Computed values

formula; space group; functional; cell volume per atom [Å3/atom]; experiment
Ca3AlN3; Cmcm; r2SCAN; 15.7; -
C2H4Cl2HgN4; P21/c; r²SCAN+rVV10; 13.5; volume 14.27 Å³/atom (298 K, diffraction)
Sr2Ca2Zn3; R-3m; r2SCAN; 30.6; -
C14H8MnN8; C2/c; r²SCAN+rVV10; 11.4; -
NaCuMgS2; P2/c; r2SCAN; 21.2; -
BiAlGeO5; Pbam; r2SCAN; 11.2; -
Sc2PtCu2; Immm; r2SCAN; 16.5; -
Ca2Ti3O8; P63mc; r2SCAN; 12.7; -
YbCoGeH; P4/nmm; r2SCAN; 13.8; -
W2OF8; P1; r²SCAN+U+rVV10; 13.2; -
FeAgZn4; P4/mmm; r2SCAN; 14.1; -
La2TiPt3Si4; P-4m2; r2SCAN; 18.6; -
MgCdMnTe3; P3m1; r²SCAN+rVV10; 33.0; -
Cs2PtTe2; Immm; r²SCAN+rVV10; 37.5; -
ordered LiSr0.5Ca0.5Bi; P-3m1; r²SCAN+rVV10; 27.2; -
ZrTa4S8; P63/mmc; r2SCAN; 19.1; -
TlCd3O4; Pmn21; r2SCAN; 16.9; -
C28H22CuF12N8OP2; C2; r²SCAN+rVV10; 9.9; -
Y5MgIn4; P4/mmm; r2SCAN; 26.6; -
HgSe; Pnma; r²SCAN+rVV10; 27.4; HgSe (F-43m): volume 28.15 Å³/atom (diffraction)
PbCuScSe3; Cmcm; r2SCAN; 22.5; -
CsNa2VO4; I-42m; r2SCAN; 16.7; -
Ag3SbSe3; P21/c; r2SCAN; 24.6; -
C5H15NO7P2; P-1; r²SCAN+rVV10; 8.4; -